Computed values

Task: estimate the DFT (LDA) result for rutile GeO2 (P4_2/mnm).
Answer: V/N 9.1 Å³ per atom
Experimentally, it has a volume of 9.26 Å³/atom (diffraction).

Task: estimate the HISS result for Tl2H2I3Br (Fmm2) (-1% biaxial strain in the (001) plane).
Answer: V/N 32.7 Å³ per atom

Q: What does DFT-HSE06 give for Ta2NiAl3 (P63/mmc)?
A: The V/N is 14.6 Å³ per atom.

Q: What does DFT (LDA) give for Cs2PoBrCl5 (I4mm) (+2% biaxial strain in the (100) plane)?
A: The V/N is 31.1 Å³ per atom.

Q: What does SevenNet-l3i5 (machine-learned potential) give for monoclinic Sr2YAgSe4 (P2/m)?
A: The V/N is 27.7 Å³ per atom.

Q: What does DFT-PBEsol give for tetragonal Al2GeS (I-42d) (-0.5% biaxial strain in the (110) plane)?
A: The V/N is 21.7 Å³ per atom.

Task: estimate the PET-OMat-S (machine-learned potential) result for NaAg2BiBr6 (R3).
Answer: V/N 31.3 Å³ per atom

Task: estimate the DFT-r2SCAN result for orthorhombic CaYCu2Ga4 (Amm2).
Answer: V/N 17.7 Å³ per atom